According to r²SCANh, trigonal magnesium beryllium nitride (MgBe₂N₂) (P3̄m1, #164) has a static ε_r of 11. At the r²SCAN+rVV10 level, trigonal indium selenide (In₂Se) (P3̄m1, #164) shows an atomic volume of 27 A^3/atom. According to DFT-r2SCAN, orthorhombic YCo₃ intermetallic (Cmcm, #63) has a net magnetization of 1.0 Bohr magnetons per atom. In the lab, YCo3 (R-3m) shows a saturation moment per atom of 0.38 μB (crystalline, average Co moment). According to DFT-r2SCAN, rhombohedral MnGe₂Se₄ (R3̄m, #166) has an atomic volume of 22 A^3/atom. At the r²SCAN+rVV10 level, the (101̄0) face of hexagonal vanadium gallium carbide (V₅GaC₂) (P6₃/mmc, #194) shows a WF of 4.4 eV. At the DFT-PBEsol level, AuCu3-type YPt₃ shows an atomic volume of 17 A^3/atom. As measured, YPt3 (Pm-3m) has a volume of 16.93 Å³/atom (diffraction). At the DFT-r2SCAN level, tetragonal Sc₄AgCd₃ intermetallic (P4/mmm, #123) shows a net magnetization of 0.0 Bohr magnetons per atom. According to Boltzmann equation in r²SCAN, orthorhombic magnesium zinc sulfide (Mg₃ZnS₄) (Pmn2₁, #31) (temperature: 300) has a Tr(κ_L)/3 (r2SCAN, T = 300 K) of 13.9 W/mK, a lattice contribution to the thermal conductivity along the least conducting axis at 300 K, calculated by solving the BTE with the r²SCAN functional of 12.83 W/mK, a ratio of largest to smallest principal lattice thermal conductivity at 300 K from the phonon Boltzmann equation at the r²SCAN level of 1.13, an average relative linewidth ⟨Γ/ω⟩ at 300 K from the r2SCAN phonon Boltzmann equation of 0.80 % and a ratio of coherence conductivity κ_c to total lattice thermal conductivity κ_L at 300 K (BTE with the r2SCAN functional) of 1.40 %. According to r²SCAN+rVV10, rhombohedral neodymium tungsten selenide (NdW₆Se₈) (R3̄, #148) has an atomic volume of 21 A^3/atom. According to r²SCAN+rVV10, lead-tin yellow type I (Pb₂SnO₄) (P4₂/mbc, #135) (remark: without LO-TO splitting) has a highest optical phonon frequency at Γ of 620 cm^-1. At the G0W0 from r²SCAN level, Co7Al3 (C2/m) shows a τ_e at 2 eV (G₀W₀) of 3.2 fs, an electron λ_inel (2 eV, G₀W₀) of 1.76 nm, an electron λ_inel (5 eV, G₀W₀) of 1.0 nm, a hot-hole lifetime at 2 eV (G0W0) of 4.6 fs and a hot-hole inelastic mean free path λ_h at 2 eV from one-shot GW of 0.5 nm. At the DFT-r2SCAN level, pyrochlore Pt₂In₂O₇ shows a net magnetization of 0.0 Bohr magnetons per atom. According to DFT-r2SCAN, PtAg3 (Pm-3m) has a formation enthalpy of 0.0 eV per atom. At the Boltzmann equation in the hybrid HSE06 level, trigonal GaGeO₃ (P3̄1m, #162) shows an anisotropy factor κ_lat(max)/κ_lat(min) at T = 300 K from the BTE with the HSE06 hybrid functional of 1.88, a phonon thermal conductivity κ_ph in the direction where it is lowest, from the Boltzmann equation with HSE06 at 300 K of 23.43 W/mK, a mean fractional phonon linewidth ⟨Γ/ω⟩ at T = 300 K from HSE06 of 1.0 % and a mean phonon thermal conductivity at 300 K from Boltzmann transport with the HSE06 hybrid functional of 37.11 W/mK. According to r²SCAN+U with the gap of HSE06, with independent particles, rhombohedral strontium nickel oxide (SrNi₄O₈) (R3̄m, #166) has a film extinction coefficient at 193 nm of 1.13 and a 193 nm refractive index (RI) of the film of 1.29. According to TASK, Cd4BeTe5 (Imm2) has a calculated difference between the minimum direct gap and the fundamental gap with the TASK functional of 0.00 eV.